Q: What does PBEsol give for B4SbAsP2 (Pm) (+1.5% shear strain between [010] and [001])?
A: The computed electronic band gap is 0.2 eV.

Q: What does HSE06 give for Zr3S5Se (R3, No. 146)?
A: The computed electronic band gap is 1.6 eV.

Task: estimate the PBEsol result for Sc4In3S (Cmmm, No. 65).
Answer: computed electronic band gap 0.0 eV

Task: estimate the PBEsol result for AuRhSe2 (P63/mmc, No. 194) (remark: doubtful: the gap is so narrow that the bands may be crossed or inverted).
Answer: computed electronic band gap 0.1 eV

Q: What does LAK give for MgGeSe3 (Pnma)?
A: The computed electronic band gap is 0.2 eV.

Task: estimate the PBEsol result for HgInSbSe (R3m, No. 160).
Answer: computed electronic band gap 0.0 eV

Task: estimate the DD-r2SCANH result for CaZrWO6 (P312, No. 149).
Answer: computed electronic band gap 5.7 eV

Q: What does EV93 give for RbNaZn3O4 (Cm, No. 8)?
A: The computed electronic band gap is 1.7 eV.

Q: What does HSE06 give for HgInPSe (R3m, No. 160)?
A: The computed electronic band gap is 0.6 eV.

Q: What does PBEsol+DMFT give for LuVBiO (Pmma, No. 51) (remark: doubtful: differences from other cells or methods may come from unequal k-meshes, smearings or other settings)?
A: The computed electronic band gap is 0.0 eV.

In the lab, unstrained SnSe (orthorhombic (GeS-type, Pnma)) shows a band gap of 0.99 eV (single crystal, 20 K, x-polarised optical absorption).
Q: What does vdW-DF2 give for SnSe (I4/mmm, No. 139) (on the lattice of PbSe)?
A: The computed electronic band gap is 0.7 eV.

Task: estimate the MVS result for Na2PbSiSe4 (I-42m, No. 121).
Answer: computed electronic band gap 2.7 eV

Q: What does HSEsol give for ordered GeTe0.5S1.5 (C2, No. 5) (+0.5% uniaxial strain along [010])?
A: The computed electronic band gap is 2.5 eV.

Q: What does HSE06 give for Mg2Hg3Zn2Te7 (R3m, No. 160)?
A: The computed electronic band gap is 0.9 eV.

Task: estimate the HSE06 result for Cd4MgHgBe2Te8 (Imm2, No. 44) (+3.6% shear strain between [001] and [010]).
Answer: computed electronic band gap 1.7 eV

Q: What does PBEsol give for SiGe3N4O2 (P1) (+4.5% biaxial strain in the (001) plane)?
A: The computed electronic band gap is 2.6 eV.